Simulation summary

Within PBEsol, MgNiZn (Imma) (-2.25% uniaxial strain along [100], other dimensions held) is found to have a D(E) averaged from about 0.2 eV below to about 0.2 eV above E_F of 0.420 states/eV per atom, a strain energy of 4.569 meV/atom and a σ (uniaxial, tension positive) of -4.591 GPa.

TaNb3P4 (P1) (P1 order with 50% unlike pairs) was studied in MACE-MPA-0 (machine-learned potential), where its average volume per atom equals 15.5 Å³/atom.

β-indium(II) selenide ((0001) plane strained biaxially by -4.5%, remaining dimensions unchanged) was studied in HSE06@PBE, where its computed smallest valence-to-conduction band gap at the same k-point equals 1.685 eV. When unstrained InSe (P63/mmc) is measured, the band gap is 1.34 eV (single crystal, 17 K, optical absorption edge).

A two-dimensional structure of ZrSnN2Cl2 (under an in-plane biaxial strain of +1%) was studied in PBEsol, where its strain energy equals 1.966 meV/atom and its avg. in-plane σ_2D (tension > 0) equals 1.865 N/m.

Within PBEsol, ZrVTa2Ti2C6 (P3m1) (-2% (0001) biaxial strain) is found to have a D(E) averaged from about 0.4 eV below to about 0.4 eV above E_F of 0.305 states/eV per atom, a strain energy of 16.18 meV/atom and an average in-plane stress (tensile positive) of -12.71 GPa.

Al4PAs3 (Pmm2) was studied in r2SCAN, where its G_VRH equals 46.93 GPa, its Young's modulus (Voigt–Reuss–Hill average) equals 117.8 GPa, its VRH Poisson's ratio equals 0.255, its empirical-model Hv equals 7.087 GPa and its aggregate compressional wave velocity V_P equals 6.483 km/s.

Within SevenNet-0 (machine-learned potential), Cd4SSeTe2 (Pm) is found to have a bulk elastic modulus of 37 GPa.

GaSn (I-4m2) was studied in LDA (VWN), where its D(E) averaged from about 0.2 eV below to about 0.2 eV above E_F equals 0.541 states/eV per atom and its mean magnitude of the group velocity on the Fermi surface equals 10.79 10⁵ m/s.